Calculated properties

(11-20) alpha-GeTe surface [R3m, rhombohedral], 12.5 Å slab by HSE06@PBE -> ionisation energy 4.85 eV
(001) Li4PH surface [I41/a, tetragonal], 9.0 Å slab by MS2 -> ionisation energy 3.46 eV
(11-20) Ga2AlP2As surface [P3m1, trigonal], 3.9 Å slab by HSE06@PBE -> ionisation energy 6.04 eV
(11-20) YInAl2N4 surface [R3m, rhombohedral], 7.8 Å slab by HSE06 -> ionisation energy 4.54 eV
(11-20) ordered Cd0.5Hg0.5Te surface [P3m1, trigonal], 6.9 Å slab by HSE06 -> ionisation energy 5.77 eV
rutile (TiO2), (100)-oriented surface, 9.2 Å slab by LDA -> ionisation energy 7.84 eV [experiment: TiO2 (P42/mnm): ionisation energy = 8.2 eV ((110) face)]
ordered GaTe0.5Se0.5 [P3m1, trigonal], isolated sheet, 2-layer slab by r²SCAN+D3(BJ) (remark: doubtful) -> ionisation energy 5.73 eV
LiO4Br, Se on the Br site in a sheet, 1 in every 4 substituted by PBE -> ionisation energy 8.35 eV
(11-20) InGaPSb surface [P3m1, trigonal], 8.4 Å slab by PBEsol -> ionisation energy 4.99 eV
(010) ordered Sc0.6In0.4N surface [Immm, orthorhombic], 6.9 Å slab by PBE -> ionisation energy 4.07 eV
(110) CaV2O6 surface [C2/m, monoclinic], 13.8 Å slab by PBE -> ionisation energy 7.27 eV
(100) Sr2TiSnO6 surface [I4/m, tetragonal], 11.1 Å slab by LDA -> ionisation energy 6.61 eV
TiSi3C4 [P3m1], (11-20) surface, 7.8 Å film by PBEsol -> ionisation energy 4.90 eV
(11-20) MgS2 surface [R-3m, rhombohedral], 15.9 Å slab by r2SCAN -> ionisation energy 5.33 eV
(001) BiPO4 surface [Cmcm, orthorhombic], 3.6 Å slab by HSE06@PBE -> ionisation energy 8.18 eV
MgPb3I8 [P2/m, monoclinic], isolated sheet, 2-layer slab by HSE06@PBE -> ionisation energy 6.51 eV
Al2BN3 [Cmc21], (100) surface, 4.5 Å film by PBE -> ionisation energy 4.51 eV
(11-20) CuPt-ordered In0.5Ga0.5Sb surface [R3m, rhombohedral], 4.4 Å slab by LDA -> ionisation energy 5.01 eV
ordered Ga0.5Al0.5As, (11-20)-oriented film, thickness ≈ 8 Å, indexed as {110} in the underlying cubic cell, P substituted for the outermost As by PBEsol -> ionisation energy 5.40 eV
In2PSb [R3m], (11-20) surface, 4.4 Å film by PBE -> ionisation energy 5.04 eV
(11-20) TiSiC2 surface [P3m1, trigonal], 6.4 Å slab by PBE -> ionisation energy 4.51 eV
chalcopyrite CuInSe2 [I-42d], (110) surface, 6.1 Å film by PBEsol -> ionisation energy 5.16 eV [experiment: CuInSe2 (I-42d): ionisation energy = 5.65 eV (single crystal, (011) face, photoelectron spectroscopy)]
(11-20) Al2NP surface [P3m1, trigonal], 7.0 Å slab by PBEsol -> ionisation energy 5.34 eV
rhombohedral CrCl3 [R-3], sheet, 1 layer by rev-vdW-DF2 -> ionisation energy 6.77 eV
(0001) beta-Ge3N4 surface, 4.6 Å slab by PBEsol -> ionisation energy 6.13 eV
(110) cubic KBH4 surface [F-43m, cubic], 7.1 Å slab by PBE -> ionisation energy 6.34 eV
Bi2Sb4Se3Te6, isolated sheet by PBE -> ionisation energy 5.14 eV
In4Te2SeS [Cm], sheet, 2 layers by r2SCAN (remark: doubtful) -> ionisation energy 5.29 eV
(11-20) InAlNSb surface [P3m1, trigonal], 3.9 Å slab by r²SCAN+SOC -> ionisation energy 5.30 eV
(11-20) ordered In0.5Al0.5As surface [P3m1, trigonal], 6.2 Å slab by LDA -> ionisation energy 5.39 eV
(0001) corundum-type In2O3 surface [R-3c, rhombohedral], 9.7 Å slab by r2SCAN -> ionisation energy 6.55 eV [experiment: In2O3 (Ia-3): ionisation energy = 8.15 eV]
(11-20) wurtzite AlP surface [P63mc, hexagonal], 7.7 Å slab by HSE06 -> ionisation energy 6.36 eV